{"formula": "Pt1 Se1 Te1", "sg": "P3m1", "case": "at 2 GPa", "xc": "PBE+D3(BJ)", "volume per atom [Å³/atom]": 21.2}
{"formula": "Ba1 Cl2 F2 Mg1", "sg": "R3̄m", "xc": "PBE", "remark": "doubtful", "harmonic mean of the directional hole effective masses [m_0]": 7.779}
{"formula": "In2 La1 O6 Sc1", "sg": "P6̄m2", "xc": "MACE-MPA-0 (machine-learned potential)", "bulk elastic modulus [GPa]": 122}
{"formula": "Cd1 Te1", "sg": "P6₃/mmc", "experimental value": "Cd1 Te1 (F-43m): volume 34.01 Å³/atom (diffraction)", "xc": "PBE", "volume per atom [Å³/atom]": 29.2}
{"formula": "Al2 Li1 Ni1", "sg": "Fm3̄m", "case": "at 4 GPa", "xc": "MS2", "volume per atom [Å³/atom]": 12.1}
{"formula": "Cu1 In1 O8 W2", "sg": "P2", "xc": "PBE", "remark": "without LO-TO splitting", "highest optical phonon frequency at Γ [cm⁻¹]": 838}
{"formula": "MnP-type WP", "sg": "Pnma", "xc": "LDA", "ΔEf [eV per atom]": -0.49}
{"formula": "N3 Ta2 V1", "sg": "P6̄", "case": "-1.5% biaxial strain in the (0001) plane", "xc": "PBE", "remark": "doubtful", "DOS within ~0.2 eV of EF [states/eV per atom]": 0.189}